Simulation summary

formula	space group	system	method	remark	conduction band minimum below the vacuum level [eV]	experiment
osmium diselenide (001) surface	Pa-3, cubic	11.9 Å thick film	PBE	-	4.6	-
bismuthyl chloride	-	2D form	HSE06@PBE	-	4.2	-
Si2CGe	Pmn21	(100) surface, 6.9 Å film	PBE	-	4.4	-
ordered In0.5Ga0.5Se	C2/m, monoclinic	2D form, 4 monolayers	PBE+D3(BJ)	-	4.4	-
indium aluminum arsenide (In2AlAs3)	I-4m2, tetragonal	(100) surface, 4.2 Å thick film	optB88-vdW	-	3.5	-
lithium bismuthate (11-20) surface	R-3c, rhombohedral	10.9 Å thick film	r2SCAN	-	7.4	-
calcium dibromide	-	thin (001)-oriented layer, ≈11-Å-thick layer	LAK	-	2.0	-
wurtzite ZnO	P63mc	(10-10) surface, 11.4 Å film	PBE	-	4.9	electron affinity 4.6 eV (single crystal, (10-10) face, sputtered and annealed, extrapolated to time zero after annealing, ARUPS)
CoSbO4	Imma	(110) surface, 6.3 Å film	vdW-DF	-	5.5	-
LaBiO2I2	P4mm, tetragonal	2D form, 3 monolayers	PBE+D3(BJ)	doubtful	5.5	-
Pb6SeS5 (010) surface	C2/m, monoclinic	12.8 Å thick film	r2SCAN	-	3.4	-
lutetium trifluoride (10-10) surface	P-3m1, trigonal	16.5 Å thick film	r2SCAN	-	1.6	-
ordered LiTa0.5Nb0.5O3 (010) surface	Amm2, orthorhombic	13.1 Å thick film	PBE	-	4.2	-
In2BrI	Amm2	(010) surface, 9.3 Å film	r²SCAN+rVV10	-	3.5	-
ε-indium sulphide (0001) surface	-	11.6 Å thick film	LDA	-	6.2	-
2H-aluminium nitride (11-20) surface	-	7.8 Å thick film	PBEsol	-	3.0	AlN (P63mc): electron affinity 1.9 eV
SnSiO4	Pmn21	(100) surface, 8.9 Å film	HSE06@PBE	-	5.6	-
ordered CuIn0.5Al0.5O2 (10-10) surface	P-3m1, trigonal	13.5 Å thick film	PBE	-	4.6	-
Sr2PbO4-type cadmium orthostannate (010) surface	-	5.0 Å thick film	LDA	-	5.1	-
bismuth(III) telluride	-	2D form	PBE0@PBE	-	4.1	-
ordered SnS0.5Se0.5	Amm2, orthorhombic	2D form, 4 monolayers	HSE06@PBE	doubtful	3.3	-
cobalt(III) fluoride (10-10) surface	R-3c, rhombohedral	4.4 Å thick film	PBE+U	not the ground state	7.4	-
InBP2 (11-20) surface	P3m1, trigonal	7.3 Å thick film	WC	-	4.3	-
SnO2	P3121	(0001) surface, 8.3 Å film	HSE06	-	5.2	SnO2 (P42/mnm): electron affinity 4.8 eV
arsenic(III) iodide	-	2D form	HSE06	-	3.7	-
yttrium indium nitride (YIn2N3)	Immm, orthorhombic	(010) surface, 9.6 Å thick film	PBEsol	-	3.6	-
TaNbP2	Pc	(010) surface, 14.1 Å film	PBE	-	4.1	-
monoclinic gallia (100) surface	-	6.1 Å thick film	PW91	-	5.1	electron affinity 4 eV (single crystal, (100) face, photoemission spectroscopy)
ordered CuGa0.5Al0.5O2 (001) surface	Pnnm, orthorhombic	7.3 Å thick film	LAK	-	3.5	-
hafnium niobium oxide (HfNbO4)	Pmmn, orthorhombic	(100) surface, 7.1 Å thick film	PBE	-	3.1	-
β-GaAlO3 (001) surface	-	11.2 Å thick film	PBE	-	5.6	-
indium(II) selenide (001) surface	Pnnm, orthorhombic	4.1 Å thick film	HSE06@PBE	-	3.9	InSe (layered, R3m): electron affinity 4.45 eV (few layers)